Q: What does r2SCAN+D3(BJ) give for W2VReS8 in Imm2?
A: The mean atomic volume is 17.6 Å3/atom.

Task: estimate the PBEsol result for GaCuAuSc in F$\bar{4}$3m, no. 216 (remark: without LO-TO splitting).
Answer: ω$_{max}$(Γ) 232 cm-1

Task: estimate the SCAN+rVV10 result for a neutral selenium monovacancy (VSe) (site 1 of 4) in Mo$_3$TiS$_4$Se$_4$ in P3m1, no. 156 (36-atom host supercell, chemical potentials taken from the elemental phases) (remark: doubtful: it includes the strain energy of another functional's geometry).
Answer: formation enthalpy 3.02 eV

Task: estimate the PBEsol result for NbZr$_3$HfN$_5$ in R3m, no. 160.
Answer: DOS near E$_F$ (about ±0.4 eV) 0.330 states/eV per atom

Task: estimate the HSEsol result for the ZnNiPtHf(100) surface in I$\bar{4}$m2, no. 119 (thickness t = 9.9 Å) (remark: doubtful: it includes the strain energy of another functional's geometry).
Answer: surface formation energy 2.15 J/m²

Task: estimate the r2SCANh result for sillimanite (Al$_2$SiO$_5$) in Pnma, no. 62.
Answer: calculated maximum gap around the Fermi energy 6.888 eV and calculated ε(lowest unoccupied) − ε(highest occupied) 6.888 eV
As measured, Al2SiO5 (Pnma) has a band gap of 9.1 eV (single crystal, XPS valence edge plus core-level electron energy loss onset).

Task: estimate the optB86b-vdW result for a sheet of SnIrSe$_4$ in C2/m, no. 12 (number of layers: 1).
Answer: electron work function 5.84 eV

Q: What does r2SCAN+D3(BJ) give for a neutral selenium monovacancy (VSe) (site 1 of 5) in ordered Hf$_{0.2}$Zr$_{0.8}$Se$_2$ in C2/m, no. 12 (supercell of 30 atoms)?
A: The mean radial shift ⟨Δr⟩ of the defect's first neighbours (negative if inward) is 0.351 Å and the max. displacement of host atoms is 0.374 Å.

Task: estimate the v2-sregTM result for Al$_2$Au$_2$Sr in I4/mmm, no. 139.
Answer: DOS near E$_F$ (about ±0.2 eV) 0.494 states/eV per atom

Task: estimate the PBEsol result for the InCu$_8$(100) surface in I4/mmm, no. 139 (thickness t = 11.6 Å).
Answer: DOS near E$_F$ (about ±0.2 eV) 0.353 states/eV per atom

Q: What does HSEsol give for Hf3TiIn in Cmcm?
A: The DOS near E$_F$ (about ±0.4 eV) is 0.683 states/eV per atom.

Q: What does PBEsol+SOC give for a substitutional phosphorus impurity at the oxygen site (PO) (site 7 of 9) in triclinic W$_2$La$_2$O$_9$ (site fraction 1/18)?
A: The net spin magnetic moment per cell is 0.998 μB, the maximum spin magnetic moment on a single atom is 0.318 μB and the largest absolute orbital contribution to an atom's magnetic moment is 0.003 μB.